First-principles data

formula, symmetry, system, theory, remark, maximum local spin moment [Bohr magnetons], observed
BaSrCoWO6, F-43m, -, DFT-HSE06, not the ground state, 2.731, -
VSe, Cmcm, -, DFT-PBEsol, -, 2.068, -
Al2PAs, P3m1, "neutral vacant As site (Va_As) (site 4 of 4), 64-atom cell", DFT-r2SCAN, -, 0.092, -
thortveitite-type Tm2Si2O7, -, -, TASK, not the ground state, 1.874, -
MgMnSi(100) surface, P4/nmm, 9.5 Å film, HSEsol, doubtful: the result may owe much to the strain of another method's geometry, 3.687, -
β-InSe, -, "Ir-on-Se substitution (Ir_Se), 1 in 16", r2SCAN+D3(BJ), -, 0.305, -
NaTl2CrCl6, P-3m1, -, AM05, -, 2.956, -
TiVO4, Pmma, "(100) surface, 7.6 Å film", DFT-HSE06, doubtful: the result may have an error that comes from the set-up or the analysis, 1.207, -
GeCu2O4, C2/c, -, r2SCAN+rVV10, -, 0.688, "GeCu2O4 (I41/amd): ordered moment 0.89 μB (for Cu, 2 K, neutron powder diffraction)"
CmCl3, P63/m, -, BEEF-vdW, -, 6.690, -
BaV2CoO8(10-10) surface, P-3, 8.9 Å film, DFT (LDA), -, 1.825, -